Simulation summary

crystal & symmetry & case & measured & theory & remark & result \\
\hline
Cu$_2$HgGeTe$_2$S$_2$ & Fmm2, no. 42 & - & - & r²SCAN & - & Ge–S nearest-neighbor distance 2.29 Å; Cu–S nearest-neighbor distance 2.33 Å; Cu–Te nearest-neighbor distance 2.57 Å; Hg–S nearest-neighbor distance 2.71 Å \\
Mg$_4$TeSe$_3$ & R3m, no. 160 & - & - & r²SCAN+rVV10 and r²SCAN & - & strongest infrared line wavenumber 265 cm^-1; intensity of the strongest infrared line 837 km/mol; combined IR intensity of all vibrational modes 2222 km/mol; wavenumber of the highest-lying longitudinal polar phonon 339 cm^-1 \\
Er(SeO$_3$)F & P2$_1$/c, no. 14 & at a temperature of 300 K & - & r²SCAN & - & median mean free path of heat carriers 26 nm; thermal-conductivity-weighted median phonon group velocity 2.3 km s⁻¹; median relaxation time of heat-carrying phonons 8.3 ps \\
SrRu$_4$Sb$_{12}$ & Im$\bar{3}$, no. 204 & - & - & r²SCAN & - & upper limit of the phonon spectrum 221 cm^-1; average phonon frequency 137 cm^-1; θ$_D$ (from mean phonon frequency) 263 K; largest frequency gap in the phonon band structure 0 cm^-1; ZPE 25.5 meV atom⁻¹; mass-specific isochoric heat capacity at 298 K 0.208 kJ/(kg K) \\
Na2LiAlH6 & Fm-3m & electrons & - & r²SCAN + SOC & - & peak relaxation-time-normalized power factor at 300 K 25 ×10¹⁰ W/(m K² s); peak relaxation-time-normalized power factor at 600 K 79 ×10¹⁰ W/(m K² s); peak relaxation-time-normalized power factor at 900 K 130 ×10¹⁰ W/(m K² s) \\
NiFeO$_3$ & R3, no. 146 & at a temperature of 300 K & - & r²SCAN+U & - & intragrain lattice thermal conductivity along a for a grain size of 100 nm 7.4 W m⁻¹ K⁻¹; intragranular κ$_{lat}$ along the b axis (grain size 100 nm) 7.4 W m⁻¹ K⁻¹; κ$_L$ along c in a single 100 nm grain 7.0 W m⁻¹ K⁻¹ \\
C9H7NaO7 & P-1 & electrons & - & r²SCAN + SOC & The electrons are so heavy that they may hop rather than move in bands, which the calculation assumes & peak relaxation-time-normalized power factor at 300 K 3.9 ×10¹⁰ W/(m K² s); peak relaxation-time-normalized power factor at 600 K 3.8 ×10¹⁰ W/(m K² s); peak relaxation-time-normalized power factor at 900 K 3.7 ×10¹⁰ W/(m K² s) \\
rutile stannic oxide & - & at a temperature of 300 K & thermal conductivity 30.3 W/(m K) (ceramic, 311 K, 98% SnO2, bulk density 6.62 g/cm3) & r²SCAN & - & phonon thermal conductivity (κ$_{ph}$) 46 W m⁻¹ K⁻¹; phonon thermal conductivity of the isotopically pure crystal 49 W m⁻¹ K⁻¹; κ$_{lat}$ (grain size 100 nm) 24 W m⁻¹ K⁻¹; lattice thermal diffusivity 18 mm²/s; isochoric heat capacity per unit volume 2.54 MJ/(m³ K); heat-capacity-weighted anharmonic linewidth-to-frequency ratio in percent 0.67 \\
BaInAlTe$_4$ & P4/nbm, no. 125 & - & - & r²SCAN+rVV10 & - & Al–Te nearest-neighbor distance 2.66 Å; In–Te nearest-neighbor distance 2.80 Å; Ba–Te nearest-neighbor distance 3.59 Å \\
monoclinic hafnium molybdate & C2/c, no. 15 & at a temperature of 300 K & - & r²SCAN & - & κ$_L$,a 2.6 W m⁻¹ K⁻¹; lattice thermal conductivity κ$_l$ in the b direction 1.9 W m⁻¹ K⁻¹; lattice thermal conductivity κ$_l$ in the c direction 2.6 W m⁻¹ K⁻¹ \\
In$_3$SeF$_7$ & P3m1, no. 156 & - & - & r²SCAN+rVV10 and r²SCAN & - & strongest infrared line wavenumber 459 cm^-1; intensity of the strongest infrared line 1007 km/mol; combined IR intensity of all vibrational modes 2338 km/mol; wavenumber of the highest-lying longitudinal polar phonon 519 cm^-1 \\
sodium tetrathiostannate & P$\bar{4}$2$_1$c, no. 114 & - & - & r²SCAN & - & volume 24 A^3/atom \\
RbNa$_2$AuO$_2$ & Pnnm, no. 58 & - & - & r²SCAN & - & distance to the convex hull 0.0 meV atom⁻¹; cohesive energy per atom 3.19 eV/atom; density 5.31 g/cm3; formation energy E$_f$ calculated with spin–orbit coupling (SOC) -1.190 eV/atom \\
strontium digallide & P6/mmm, no. 191 & - & - & r²SCAN & - & ħΩ_p 3.9 eV; root mean square electron velocity on the Fermi surface 0.62 ×10⁶ m/s; Allen–Dynes logarithmically averaged phonon energy 13 meV; Allen–Dynes root-mean-square phonon frequency ω$_2$ 16 meV; product λ⟨ω²⟩ of electron-phonon coupling strength and mean-square phonon energy 91 meV²; phonon energy at which the cumulative electron-phonon coupling λ(ω) reaches half its total 12 meV \\
CuNiInF$_6$ & P$\bar{3}$1c, no. 163 & - & - & r²SCAN+U & - & average phonon frequency 242 cm^-1; θ$_D$ (from mean phonon frequency) 465 K; largest frequency gap in the phonon band structure 26 cm^-1; ZPE 45.0 meV atom⁻¹; mass-specific isochoric heat capacity at 298 K 0.559 kJ/(kg K) \\
CaCO3 & P321 & - & - & r²SCAN & - & mass-specific isochoric heat capacity at 298 K 0.793 kJ/(kg K) \\
SrFe$_2$(SO$_3$)$_4$ & P2/m, no. 10 & at a temperature of 300 K & - & r²SCAN+U & - & κ$_L$,a 2.7 W m⁻¹ K⁻¹; lattice thermal conductivity κ$_l$ in the b direction 4.7 W m⁻¹ K⁻¹; lattice thermal conductivity κ$_l$ in the c direction 2.6 W m⁻¹ K⁻¹ \\
Sr$_3$SmRhO$_6$ & R$\bar{3}$c, no. 167 & at a temperature of 300 K & - & r²SCAN & - & κ$_L$,a 3.9 W m⁻¹ K⁻¹; lattice thermal conductivity κ$_l$ in the b direction 3.9 W m⁻¹ K⁻¹; lattice thermal conductivity κ$_l$ in the c direction 6.7 W m⁻¹ K⁻¹ \\
CaPdP2O7 & Imma & electrons & - & HSE06 + SOC & - & peak relaxation-time-normalized power factor at 300 K 6.8 ×10¹⁰ W/(m K² s); peak relaxation-time-normalized power factor at 600 K 8.1 ×10¹⁰ W/(m K² s); peak relaxation-time-normalized power factor at 900 K 7.4 ×10¹⁰ W/(m K² s) \\
BaNi(PO$_4$)$_2$ & P$\bar{3}$, no. 147 & - & - & r²SCAN+U & - & rms vibrational amplitude of barium along a single axis at T = 298 K 0.090 Å; rms vibrational amplitude of nickel along a single axis at T = 298 K 0.059 Å; rms vibrational amplitude of phosphorus along a single axis at T = 298 K 0.064 Å; rms vibrational amplitude of oxygen along a single axis at T = 298 K 0.086 Å \\
CaMn$_2$P$_2$ & I4/mmm, no. 139 & - & - & r²SCAN+U & without LO-TO splitting & highest optical phonon frequency at Γ 304 cm^-1 \\
Cu2Al2Te3Se & C2 & at 300 K & - & r²SCAN+rVV10 & - & phonon thermal conductivity (κ$_{ph}$) 8.4 W m⁻¹ K⁻¹; phonon thermal conductivity of the isotopically pure crystal 8.6 W m⁻¹ K⁻¹; κ$_{lat}$ (grain size 100 nm) 3.6 W m⁻¹ K⁻¹; lattice thermal diffusivity 5.5 mm²/s; isochoric heat capacity per unit volume 1.52 MJ/(m³ K); heat-capacity-weighted anharmonic linewidth-to-frequency ratio in percent 1.5 \\
Y$_{11}$Nb$_3$O$_{24}$ & P1, no. 1 & - & - & r²SCAN & - & total (electronic + ionic) dielectric constant 23 \\
lithium nickelate & C2/m, no. 12 & - & LiNiO2 (R-3m): band gap 0.4 eV (powder) & r²SCAN+U & - & calculated band gap 0.6 eV \\
CaBi2MnO6 & R3 & - & - & r²SCAN+U and HSE06 & - & C$_{11}$ 171 GPa; C$_{12}$ 129 GPa; C$_{13}$ 55.5 GPa; C$_{33}$ 122 GPa; C$_{44}$ 37.2 GPa; C$_{14}$ -12.7 GPa \\
LiNdTi$_2$O$_6$ & Pmc2$_1$, no. 26 & - & - & r²SCAN & - & wavenumber of the highest-lying longitudinal polar phonon 872 cm^-1 \\
niobium tetrafluoride & I4/mmm, no. 139 & - & - & r²SCAN+rVV10 and HSE06 & - & total (electronic + ionic) dielectric constant 18 \\
Cu$_2$CdIn$_2$Se$_5$ & Cm, no. 8 & - & - & r²SCAN + SOC & The undoped crystal's own electrons and holes change the coefficient by 10 μV/K or more up to 10¹⁹ per cm³ at 300 K, up to 10²⁰ at 600 K and up to 10²⁰ at 900 K, and the second set's often at heavier doping and lower temperature too. Those values, of which some even have their sign reversed, hang on the gap, and on giving electrons and holes the same relaxation time. r2SCAN can close a real gap. HSE06 gives these bands a gap of 0.58 eV & carrier concentration n = p in the undoped material at 300 K 2.1e+18 cm⁻³; carrier concentration n = p in the undoped material at 600 K 7.2e+18 cm⁻³; carrier concentration n = p in the undoped material at 900 K 1.6e+19 cm⁻³ \\
La2Te4O11 & C2/c & - & - & r²SCAN & - & rms vibrational amplitude of lanthanum along a single axis at T = 0 K 0.035 Å; rms vibrational amplitude of tellurium along a single axis at T = 0 K 0.036 Å; rms vibrational amplitude of oxygen along a single axis at T = 0 K 0.064 Å \\
ordered ZnSnAs$_{1.5}$P$_{0.5}$ & C2, no. 5 & - & - & r²SCAN + SOC & The undoped crystal's own electrons and holes change the coefficient by 10 μV/K or more up to 10¹⁸ per cm³ at 600 K and up to 10¹⁹ at 900 K, and the second set's often at heavier doping and lower temperature too. Those values hang on the gap, and on giving electrons and holes the same relaxation time. r2SCAN usually makes a gap too narrow. HSE06 gives these bands a gap of 0.95 eV & intrinsic electrical conductivity in the most conductive direction divided by the relaxation time at 300 K 3.7e-05 ×10¹⁸ per Ω m s; intrinsic electrical conductivity in the most conductive direction divided by the relaxation time at 600 K 0.018 ×10¹⁸ per Ω m s; intrinsic electrical conductivity in the most conductive direction divided by the relaxation time at 900 K 0.18 ×10¹⁸ per Ω m s; undoped electrical conductivity over relaxation time along the second principal axis at 300 K 3.3e-05 ×10¹⁸ per Ω m s; undoped electrical conductivity over relaxation time along the second principal axis at 600 K 0.017 ×10¹⁸ per Ω m s; undoped electrical conductivity over relaxation time along the second principal axis at 900 K 0.17 ×10¹⁸ per Ω m s \\
BiInS & C2/m, no. 12 & n-type conduction & - & r²SCAN + SOC & The undoped crystal's own electrons and holes change the coefficient by 10 μV/K or more up to 10¹⁸ per cm³ at 600 K and up to 10¹⁹ at 900 K, and the second set's often at heavier doping and lower temperature too. Those values hang on the gap, and on giving electrons and holes the same relaxation time. r2SCAN usually makes a gap too narrow. HSE06 gives these bands a gap of 0.41 eV & (PF/τ)_max (300 K, abs(S) ≥ 100 μV/K) 3.3 ×10¹⁰ W/(m K² s); (PF/τ)_max (600 K, abs(S) ≥ 100 μV/K) 9.0 ×10¹⁰ W/(m K² s); (PF/τ)_max (900 K, abs(S) ≥ 100 μV/K) 21 ×10¹⁰ W/(m K² s) \\
Sr$_2$PtSnO$_6$ & P2$_1$/c, no. 14 & at a temperature of 300 K & - & r²SCAN & - & κ$_L$,a 3.8 W m⁻¹ K⁻¹; lattice thermal conductivity κ$_l$ in the b direction 3.6 W m⁻¹ K⁻¹; lattice thermal conductivity κ$_l$ in the c direction 3.9 W m⁻¹ K⁻¹ \\